First-principles data

crystal & space group & system & measured & theory & remark & result \\
\hline
MgSb4Te7 & P-3m1 & - & - & r2SCANh & - & calculated maximum bandgap in the neighbourhood of the Fermi energy 0.734 eV; calculated HOMO-LUMO energy gap ΔE$_{HL}$ 0.734 eV \\
Y2SSeH2 & P-3m1 & neutral S vacancy, 24-atom cell & - & hybrid DFT (HSE06) & doubtful & calculated maximum bandgap in the neighbourhood of the Fermi energy 1.238 eV \\
Hf3ZrO8 & I-42m & Bi substituting for Zr, 1 in 5 & - & DD-r2SCANH & - & calculated maximum bandgap in the neighbourhood of the Fermi energy 3.579 eV; calculated HOMO-LUMO energy gap ΔE$_{HL}$ 1.708 eV; net spin magnetization integrated over the cell 1 μ_B; maximum local spin moment 0.195 μ_B \\
wurtz-stannite Ag$_2$CdSiS$_4$ & - & Cr$_{Cd}$, substituted fraction x = 1/4 & undoped Ag2CdSiS4 (Pmn21): band gap 2.56 eV (powder, diffuse reflectance) & hybrid DFT (HSE06) & - & calculated maximum bandgap in the neighbourhood of the Fermi energy 2.004 eV; calculated HOMO-LUMO energy gap ΔE$_{HL}$ 2.004 eV; net spin magnetization integrated over the cell 4 μ_B; maximum local spin moment 3.540 μ_B \\
Ba$_2$MgB$_2$S$_6$ & C2/m & - & - & r2SCANh & - & calculated maximum bandgap in the neighbourhood of the Fermi energy 2.796 eV; calculated HOMO-LUMO energy gap ΔE$_{HL}$ 2.796 eV \\
anatase titania & - & H$_{O}$, dopant: H, 12.5% & undoped TiO2 (anatase, I41/amd): band gap 3.2 eV (bulk) & r2SCAN+rVV10 & - & calculated maximum bandgap in the neighbourhood of the Fermi energy 2.630 eV; calculated HOMO-LUMO energy gap ΔE$_{HL}$ 0.000 eV \\
strontium zinc oxide & R$\bar{3}$m & N$_{O}$, substituted fraction x = 1/14 & SrZnO2 (Pnma): band gap 3.95 eV (nanostructure, optical absorption edge) & DFT (PBEsol) & - & calculated maximum bandgap in the neighbourhood of the Fermi energy 1.664 eV; calculated HOMO-LUMO energy gap ΔE$_{HL}$ 0.000 eV \\
K$_2$SrSnBr$_6$ & R3 & Sb$_{Sn}$, substituted fraction x = 1/4 & - & DD-r2SCANH & - & calculated maximum bandgap in the neighbourhood of the Fermi energy 3.525 eV; calculated HOMO-LUMO energy gap ΔE$_{HL}$ 3.525 eV; net spin magnetization integrated over the cell 1 μ_B; maximum local spin moment 0.602 μ_B \\
SnSi$_2$N$_4$ & Pm & Cr$_{Si}$ (site 3 of 4), substituted fraction x = 1/8 & - & MS2 & - & calculated maximum bandgap in the neighbourhood of the Fermi energy 1.157 eV; calculated HOMO-LUMO energy gap ΔE$_{HL}$ 1.157 eV \\
ScZn$_2$SbO$_6$ & R3 & - & - & M06 & - & calculated maximum bandgap in the neighbourhood of the Fermi energy 5.322 eV; calculated HOMO-LUMO energy gap ΔE$_{HL}$ 5.322 eV \\
Mg$_2$CdZn$_4$O$_7$ & R3m & V$_{Zn}^{0}$ (site 1 of 4), supercell size: 42 atoms & - & DD-PBE0 & - & calculated maximum bandgap in the neighbourhood of the Fermi energy 0.945 eV; net spin magnetization integrated over the cell 2 μ_B; maximum local spin moment 0.661 μ_B \\
La$_3$Si$_2$N$_3$O$_4$ & I$\bar{4}$m2 & V$_{La}^{0}$ (12-fold site), supercell size: 60 atoms & - & B3LYP & doubtful: the moment doesn't fit the electron count, so bands are partly filled on this k-mesh & calculated maximum bandgap in the neighbourhood of the Fermi energy 1.669 eV; calculated HOMO-LUMO energy gap ΔE$_{HL}$ 0.000 eV; net spin magnetization integrated over the cell 2 μ_B; maximum local spin moment 0.326 μ_B \\